NaLiTe (P63mc) / r2SCAN+rVV10 / atomic volume: 23.7 Å3/atom; vs expt.: NaLiTe (Pnma): volume = 25.07 Å³/atom (diffraction)
orthorhombic In4 Sr1 (Pnnm) / r²SCAN / atomic volume: 33.7 Å3/atom
hexagonal Ga1 Ge4 Li3 Zn1 (P6₃mc) / PBE / atomic volume: 18.0 Å3/atom
hexagonal Cu1 La2 O4 (P6/mmm) / r²SCAN / atomic volume: 16.2 Å3/atom; vs expt.: Cu1 La2 O4 (Cmce): volume = 13.63 Å³/atom (diffraction)